Cu2InGaSe2S2 [Fmm2], -2.25% uniaxial strain along [010] by r2SCAN meta-GGA → computed band gap 0.4 eV [expt.: Cu2InGaSe2S2 (alloy, I-42d): band gap 1.56 eV (nanostructure, 295 K, optical absorption)]
magnesium zinc sulfide MgZnS$_2$ [P3m1, No. 156] by DFT (PBEsol) → computed band gap 2.4 eV
Pb$_4$SiGe$_3$ [P3m1, No. 156], -0.75% (10$\bar{1}$0) biaxial strain by AM05 → computed band gap 0.0 eV
GeS$_2$Se$_2$Ti [P-3m1] by rVV10 → computed band gap 0.0 eV